r2SCAN+D3(BJ) predicts that Na4O8SSe (space group F222) (under uniaxial strain of -3.6% in the [100] direction) (remark: doubtful) has a hole eff. mass (directional harmonic avg.) of 4.369 m₀. non-SCC DFTB (tight binding) gives alpha-quartz silica (space group P3_121) (under 20 GPa pressure) a lowest Γ-point phonon frequency excluding acoustic modes (imaginary reported as negative) of 144.9 cm^-1. PW91 gives Fe3Sn (space group Pm-3m) a V/N of 13.8 Å³ per atom. Experiment gives Fe3Sn (P63/mmc) a volume of 13.98 Å³/atom (diffraction). PBE+D3 gives Bi2BrI (space group Cm) (sheared by +4.5% between the [100] and [010] axes) an electron band mass of 0.28 m₀.